Simulation summary

crystal	symmetry	system	functional	calculated largest energy gap near the Fermi level [eV]	calculated electronic gap between occupied and empty levels [eV]	observed
tetragonal strontium titanate	I4/mcm, tetragonal	neutral Sr-site vacancy (VSr), 40-atom cell	revTPSS	2.065	0.000	undoped SrTiO3 (perovskite, I4/mcm): band gap 3.22 eV (single crystal, 8 K, photoluminescence)